formula & symmetry & case & measured & functional & remark & result \\
\hline
TaAs$_{2}$ (tantalum arsenide) & C2/m, monoclinic & substitutional Bi on the As site (8-fold site), substitution level 1/32 & - & r2SCAN+SOC & - & calculated HOMO-LUMO energy gap ΔE$_{HL}$ 0.000 eV \\
Mn5Si3-type Y$_{5}$Si$_{3}$ & - & substitutional Re on the Si site, substitution level 1/12 & - & r2SCAN & - & a-axis lattice constant 8.439 Å; unit-cell parameter c 6.399 Å; average distance from the impurity site to the 11 nearest atoms 3.127 Å; change in average atomic volume -0.216 % \\
Ta$_{2}$Nb$_{2}$CN$_{3}$ & Cm, monoclinic & - & - & WC & - & D(E) averaged from about 0.4 eV below to about 0.4 eV above E$_{F}$ 0.308 states/eV per atom \\
MgPd$_{2}$Zn intermetallic & P4/mmm, tetragonal & (110) surface plane, 4.2 Å thick film & - & r2SCAN & doubtful & D(E) averaged from about 0.2 eV below to about 0.2 eV above E$_{F}$ 0.481 states/eV per atom \\
RhZnSb (rhodium zinc antimonide) & F-43m, cubic & (110) surface plane, 4.3 Å thick film & - & LDA & doubtful: it includes the strain energy of another functional's geometry & surface energy 1.1 J m⁻² \\
CaTi$_{2}$Ga$_{4}$ intermetallic & I4/mmm, tetragonal & neutral interstitial Ga, 28-atom cell, μ$_{i}$ = μ$_{i}$(pure element) & - & LDA & doubtful: it includes the strain energy of another functional's geometry & defect formation energy 1.8 eV \\
(001) Nb$_{4}$SbSe$_{8}$ surface & F-43m, cubic & 5.3 Å thick film & - & PBEsol & - & calculated E$_{g}$ 0.0 eV \\
Ge$_{2}$Si$_{3}$C$_{5}$ & Imm2, orthorhombic & 2D slab, 1 ML & - & MS-B86bl & doubtful & work function φ 4.5 eV \\
Cs4Cu2SbBi & Amm2 & Zn substituting for Cu, 25% Zn & - & PBEsol+U & doubtful: the moment doesn't fit the electron count, so bands are partly filled on this k-mesh & net spin magnetisation per cell 0.844 μ_B; maximum site-projected spin moment 0.071 μ_B \\
Ti$_{5}$Pt$_{5}$Ge$_{3}$Si$_{2}$ & R3m, rhombohedral & substitutional Au on the Pt site (site 2 of 5), 6.67% Au doping & - & r2SCAN & doubtful & net spin magnetisation per cell 1 μ_B; maximum site-projected spin moment 0.432 μ_B \\
CsNaCuP (cesium sodium copper phosphide) & P2$_{1}$/m, monoclinic & substitutional Sn on the P site, substitution level 1/8 & - & r2SCAN & - & net spin magnetisation per cell 1 μ_B; maximum site-projected spin moment 0.134 μ_B \\
Hf$_{4}$NbZn$_{5}$ intermetallic & P4/mmm, tetragonal & - & - & PBEsol & - & heat of formation -0.1 eV atom⁻¹ \\
Han purple (BaCuSi$_{2}$O$_{6}$) & I4/mmm, tetragonal & neutral Cu antisite on the Si site, 40-atom cell, μ$_{i}$ = μ$_{i}$(pure element) & - & PBEsol & doubtful & defect formation energy 8.1 eV \\
wolframite-type MgMoO$_{4}$ & P2/c, monoclinic & - & MgMoO4 (C2/m): band gap 4.97 eV (single crystal, optical absorption edge) & HSE06 & - & calculated minimum direct band gap 4.102 eV \\
In$_{3}$AlGa$_{2}$P$_{6}$ (indium aluminum gallium phosphide) & Cm, monoclinic & - & - & PBEsol & - & polycrystalline longitudinal sound velocity 5.484 km/s; transverse sound velocity v$_{t}$ of the polycrystalline aggregate 3.050 km/s; Θ$_{D}$ (elastic) 357.3 K \\
Ga$_{5}$As$_{3}$Te$_{3}$ & Pmm2, orthorhombic & substitutional Ge on the Ga site (next to 3 As and 1 Te), substitution level 1/15 & - & HSE06 & - & D(E) averaged from about 0.4 eV below to about 0.4 eV above E$_{F}$ 0.097 states/eV per atom \\
Zn$_{3}$Mo$_{2}$O$_{9}$ (zinc molybdenum oxide) & P2$_{1}$/m, monoclinic & substitutional Ag on the Mo site (site 2 of 2), substitution level 1/4 & - & HISS & doubtful & calculated maximum bandgap in the neighbourhood of the Fermi energy 1.554 eV; calculated HOMO-LUMO energy gap ΔE$_{HL}$ 1.554 eV; net spin magnetisation per cell 1 μ_B; maximum site-projected spin moment 0.716 μ_B \\
Fe$_{6}$B$_{2}$Si & Immm, orthorhombic & neutral vacant Fe site (3-fold site), simulation box of 36 atoms & - & optB88-vdW & - & D(E) averaged from about 0.4 eV below to about 0.4 eV above E$_{F}$ 1.043 states/eV per atom; spin polarization near E$_{F}$ -14.35 %; net spin magnetisation per cell 30.37 μ_B; maximum site-projected spin moment 1.733 μ_B \\
ZrMoS$_{4}$ (zirconium molybdenum sulfide) & P-3m1, trigonal & - & - & BEEF-vdW & - & D(E) averaged from about 0.4 eV below to about 0.4 eV above E$_{F}$ 0.258 states/eV per atom \\
Ta3Si5Ge & C2 & - & - & PBEsol & - & bulk modulus 192 GPa \\
Zr$_{3}$Ti$_{3}$Ge$_{2}$Si & P31m, trigonal & substitutional Bi on the Ge site, substitution level 1/12 & - & HSE06 & - & D(E) averaged from about 0.4 eV below to about 0.4 eV above E$_{F}$ 0.435 states/eV per atom \\
(100) GdZnAsO surface & P4/nmm, tetragonal & 5.9 Å thick film & - & HSE06 & - & calculated E$_{g}$ 0.9 eV \\
ZnAlInSiN4 & I-4 & - & - & SevenNet-0+D3(BJ) (machine-learned potential) & - & energy relative to the composition-weighted average of ZnAl$_{2}$SiN$_{4}$ and ZnIn$_{2}$SiN$_{4}$ in their I-42m forms 0.704 meV per atom \\
InCu$_{3}$Ni$_{2}$Sn$_{2}$ intermetallic & C2/m, monoclinic & - & - & AM05 & doubtful: the cells may differ in a second way, such as a distortion that only some of them made, so their differences needn't come from the stated change & D(E) averaged from about 0.4 eV below to about 0.4 eV above E$_{F}$ 0.344 states/eV per atom \\